{"compound": "TiAl3-type Pt3V", "method": "r2SCAN", "cell volume per atom [A^3/atom]": 14.7, "measured": "volume = 14.58 Å³/atom (diffraction)"}
{"compound": "InScO3", "space_group": "#31", "method": "MACE-MPA-0+D3(BJ) (machine-learned potential)", "cell volume per atom [A^3/atom]": 11.3}
{"compound": "Li3TaO4", "space_group": "Pmn21", "method": "SCAN+rVV10", "cell volume per atom [A^3/atom]": 10.8, "measured": "Li3TaO4 (C2/c): volume = 9.43 Å³/atom (293 K, diffraction)"}
{"compound": "sulfur dioxide", "space_group": "#46", "method": "PBEsol", "cell volume per atom [A^3/atom]": 22.2, "measured": "SO2 (Aea2): volume = 18.45 Å³/atom (143 K, diffraction)"}
{"compound": "Ru2PbS6", "space_group": "#162", "method": "HSE06", "cell volume per atom [A^3/atom]": 18.3}
{"compound": "C6H11I3N2O", "space_group": "#14", "method": "HSE06", "cell volume per atom [A^3/atom]": 16.1, "measured": "volume = 13.64 Å³/atom (150 K, diffraction)"}
{"compound": "NiFe2Hf3", "space_group": "#139", "method": "SevenNet-l3i5 (machine-learned potential)", "cell volume per atom [A^3/atom]": 15.7}
{"compound": "NbZr2HfO8", "space_group": "#139", "method": "PBEsol", "cell volume per atom [A^3/atom]": 10.6}
{"compound": "GeSi5", "space_group": "#164", "system": "under uniaxial strain of +1% in the [0001] direction", "method": "GFN1-xTB (tight binding)", "cell volume per atom [A^3/atom]": 22.4}
{"compound": "Sn2PbSrO6", "space_group": "#121", "method": "r2SCAN", "cell volume per atom [A^3/atom]": 13.4}
{"compound": "iron(III) sulfide", "space_group": "#12", "method": "PET-OMat-S (machine-learned potential)", "cell volume per atom [A^3/atom]": 15.8}
{"compound": "ordered LiBr0.5I0.5", "space_group": "#123", "method": "PBEsol+D3", "cell volume per atom [A^3/atom]": 22.3}
{"compound": "ZrMnY2S6", "space_group": "#146", "system": "(10-10) biaxial strain, ε = +0.8%", "method": "r2SCAN", "cell volume per atom [A^3/atom]": 23.2}
{"compound": "BiLa2Te", "space_group": "#67", "method": "r2SCAN", "cell volume per atom [A^3/atom]": 35.6}
{"compound": "Cd3SbI3", "space_group": "Pm", "method": "MACE-MPA-0 (machine-learned potential)", "cell volume per atom [A^3/atom]": 43.5}
{"compound": "manganese(III) sulfide", "space_group": "#167", "system": "at 3 GPa", "method": "MACE-MPA-0 (machine-learned potential)", "cell volume per atom [A^3/atom]": 15.0}
{"compound": "ZrNb2Pt", "space_group": "Ama2", "method": "r2SCAN", "cell volume per atom [A^3/atom]": 18.1}
{"compound": "CeSn", "space_group": "Pm-3m", "method": "PBEsol", "cell volume per atom [A^3/atom]": 27.3}
{"compound": "TaZrK2O6", "space_group": "#225", "method": "r2SCAN", "cell volume per atom [A^3/atom]": 13.7}
{"compound": "V7Ru", "space_group": "I4/mmm", "system": "-4.5% uniaxial strain along [001]", "method": "SOGGA11", "cell volume per atom [A^3/atom]": 13.8}
{"compound": "CoPt2TiGe2", "space_group": "#187", "system": "at 9 GPa", "method": "HSE06", "remark": "doubtful", "cell volume per atom [A^3/atom]": 14.2}
{"compound": "Co2TiSi6", "space_group": "#164", "system": "(11-20) biaxial strain, ε = -1%", "method": "PBEsol", "cell volume per atom [A^3/atom]": 13.7}
{"compound": "VNbCaO6", "space_group": "#2", "system": "ordered P-1 structure with 67% unlike-atom pairs", "method": "PBEsol", "remark": "doubtful: it relaxed to a cell whose proportions differ from the given one's by over 8%", "cell volume per atom [A^3/atom]": 12.8}
{"compound": "CS14", "space_group": "#166", "system": "at 0.5 GPa", "method": "PET-MAD-S 1.6+D3(BJ) (machine-learned potential)", "cell volume per atom [A^3/atom]": 24.6, "measured": "CS14 (R-3m) at ambient pressure: volume = 25.30 Å³/atom (diffraction)"}
{"compound": "FeHfSb", "space_group": "#186", "method": "SCAN+rVV10", "remark": "doubtful", "cell volume per atom [A^3/atom]": 17.6}
{"compound": "ZnSr3", "space_group": "#123", "system": "(001) biaxial strain, ε = +2%", "method": "PBEsol", "cell volume per atom [A^3/atom]": 40.1}
{"compound": "Mo5VSi2", "space_group": "#115", "method": "PBEsol", "cell volume per atom [A^3/atom]": 14.1}
{"compound": "Ni2Ru3Mo", "space_group": "#38", "system": "under uniaxial strain of -1% in the [100] direction", "method": "MACE-MPA-0 (machine-learned potential)", "cell volume per atom [A^3/atom]": 13.3}
{"compound": "Ga6AsP5", "space_group": "#21", "system": "under uniaxial strain of -1.6% in the [010] direction", "method": "PBEsol", "cell volume per atom [A^3/atom]": 20.4}
{"compound": "ordered HfSnS0.5Se3.5", "space_group": "#156", "method": "rev-vdW-DF2", "cell volume per atom [A^3/atom]": 25.3}
{"compound": "Zr2HfCr2S8", "space_group": "#12", "method": "PET-OMat-S (machine-learned potential)", "cell volume per atom [A^3/atom]": 20.4}
{"compound": "hexagonal germanium dioxide", "system": "under uniaxial strain of -2% in the [0001] direction", "method": "HSE06", "cell volume per atom [A^3/atom]": 13.9, "measured": "unstrained GeO2 (P3221): volume = 13.53 Å³/atom (diffraction)"}